{"compound": "α-magnesium antimonide", "system": "biaxial ε_∥ = +0.5%, (112̄0) plane", "experiment": "unstrained Mg3Sb2 (P-3m1): volume = 26.18 Å³/atom (diffraction)", "method": "MS2", "mean atomic volume [Å3/atom]": 26.0}
{"compound": "CdZnW2O8", "space_group": "P2", "method": "SevenNet-l3i5 (machine-learned potential)", "mean atomic volume [Å3/atom]": 12.4}